Calculated properties

## ordered Cd0.5Zn0.5S (space group #160)
PET-OMat-S (machine-learned potential) results
Voigt–Reuss–Hill shear modulus: 23.89 GPa
polycrystalline Young's modulus (Hill): 63.11 GPa
stiffness matrix element C11: 93.14 GPa
stiffness matrix element C12: 40.31 GPa
stiffness matrix element C13: 37.42 GPa
stiffness matrix element C33: 112.2 GPa

## manganese disilicide (MnSi2) (space group #225)
LDA results
remark: doubtful
atomic volume: 12.9 Å³/atom

## In2AlP3 (space group I-4m2)
PBE+SOC results
calculated bandgap energy: 1.32 eV

## indium monosulfide (InS) (space group #216)
RPBE results
electronic density of states near the Fermi level (within about 0.2 eV): 0.583 states/eV per atom
average Fermi velocity: 4.599 10⁵ m/s

## GaN (space group Fm-3m), on the lattice of ScN
PBEsol results
Voigt–Reuss–Hill shear modulus: 63.43 GPa
polycrystalline Young's modulus (Hill): 153.3 GPa
stiffness matrix element C11: 103.8 GPa
stiffness matrix element C12: 79.45 GPa
stiffness matrix element C44: 157.8 GPa
ν (Hill average): 0.208
experimental value: unstrained GaN (P63mc): shear modulus = 118 GPa, Young's modulus = 308 GPa (single crystal), Poisson's ratio = 0.18 (single crystal, 298 K)

## SnGeSi2O8 (space group Immm), -2% uniaxial strain along [100]
PBEsol results
atomic volume: 9.2 Å³/atom

## HfZr2Ni3 (space group #38), uniaxial strain ε = +3.6% along [100]
PET-OMat-S (machine-learned potential) results
strain energy per atom: 6.806 meV/atom
longitudinal stress in uniaxial tension (+) or compression (−): 3.727 GPa

## MgCoO2 (space group R-3m)
rigid-ion Morse (force field) results
remark: without LO-TO splitting
ω_max(Γ): 683 cm⁻¹

## NbN (space group Fm-3m), at 3 GPa
PET-OMAD-S (machine-learned potential) results
remark: without LO-TO splitting
ω_max(Γ): 448 cm⁻¹

## ordered ZnS0.875Se0.125 (space group #156), under 20 GPa
HSE06@PBE results
calculated bandgap energy: 3.35 eV

## LiSbSe2 (space group R-3m)
PBEsol results
stiffness matrix element C13: 25.18 GPa
stiffness matrix element C33: 61.55 GPa
stiffness matrix element C44: 24.59 GPa
ν (Hill average): 0.246
speed of sound (longitudinal, polycrystalline): 3.848 km s⁻¹
speed of sound (shear waves, polycrystal): 2.234 km s⁻¹

## MoTiSe3Te (space group #11), uniaxial strain ε = +1% along [100]
PBEsol results
electronic density of states near the Fermi level (within about 0.4 eV): 0.356 states/eV per atom

## LiLaV2O7 (space group #119), +3% strain along [110], no Poisson relaxation
r2SCAN results
strain energy per atom: 8.185 meV/atom
longitudinal stress in uniaxial tension (+) or compression (−): 7.440 GPa

## KLiTa2O6 (space group #146)
PBE results
atomic volume: 12.7 Å³/atom

## NiBi (space group Fm-3m)
PBEsol results
atomic volume: 19.3 Å³/atom

## Cu4CoPtNi2 (space group #123)
vdW-DF results
remark: doubtful: it includes the strain energy of another functional's geometry
E_f: 0.11 eV/atom

## GaAlNAs (space group #160), uniaxial strain ε = +1% along [0001]
revPBE results
electronic density of states near the Fermi level (within about 0.2 eV): 0.162 states/eV per atom
average Fermi velocity: 4.899 10⁵ m/s

## TiMo (space group #166)
PBE results
total DOS at the Fermi energy: 1.305 states/eV per atom
average Fermi velocity: 4.083 10⁵ m/s
total energy with respect to the Cmmm structure: 256.5 meV/atom

## lead metastannate (PbSnO3) (space group #38)
r2SCAN+rVV10 results
calculated bandgap energy: 1.59 eV
experimental value: PbSnO3 (Fd-3m): band gap = 2.8 eV (powder, UV-vis diffuse reflectance)

## MoSeTe (space group P63mc), +1% biaxial strain in the (0001) plane
PBE results
calculated bandgap energy: 0.53 eV

## alpha-aluminum fluoride (space group #167)
GW (G0W0 from PBE) results
calculated smallest valence-to-conduction band gap at the same k-point: 12.10 eV
experimental value: band gap = 11.0 eV (approximate value)

## MoNbCN (space group #25)
PET-MAD-S 1.6 (machine-learned potential) results
atomic volume: 10.8 Å³/atom

## LaFeS3 (space group #221)
PBE results
magnetization M: 0.53 μB/atom

## TiGeSi (space group Fdd2), +1% uniaxial strain along [010]
MACE-MPA-0 (machine-learned potential) results
atomic volume: 15.1 Å³/atom

## wurtzite CuI (space group P63mc)
PBE+D4 results
calculated bandgap energy: 1.22 eV
experimental value: CuI (F-43m): band gap = 2.95 eV

## L12 TiPt3, +2.4% equibiaxial strain in (001)
MEAM (force field) results
atomic volume: 15.6 Å³/atom
experimental value: unstrained TiPt3 (Pm-3m): volume = 14.80 Å³/atom (diffraction)

## ScInGe (space group #216)
PBE results
ρ_calc: 5.098 g/cm³
average nearest-neighbor distance: 2.908 Å
lattice parameter along the a axis: 6.715 Å
average distance from the In site to its 8 nearest neighbors: 2.908 Å

## ScGaAl2N4 (space group P3m1)
PBE results
directionally averaged hole effective mass (harmonic mean): 0.656 m_e

## SrFe2SnO6 (space group #123)
PBE results
remark: doubtful
electronic density of states near the Fermi level (within about 0.2 eV): 0.321 states/eV per atom

## aluminum nitride (AlN) (space group #187), initialized in the WC-type phase
HSE06 results
calculated smallest valence-to-conduction band gap at the same k-point: 2.774 eV
experimental value: AlN (F-43m): smallest direct gap = 5.93 eV (film, spectroscopic ellipsometry)

## ordered Ge2.5Si0.5N4 (space group #82)
PBE results
compression modulus: 193 GPa

## Li2TaPO6 (space group #83), under 2 GPa
PBE results
calculated smallest valence-to-conduction band gap at the same k-point: 2.752 eV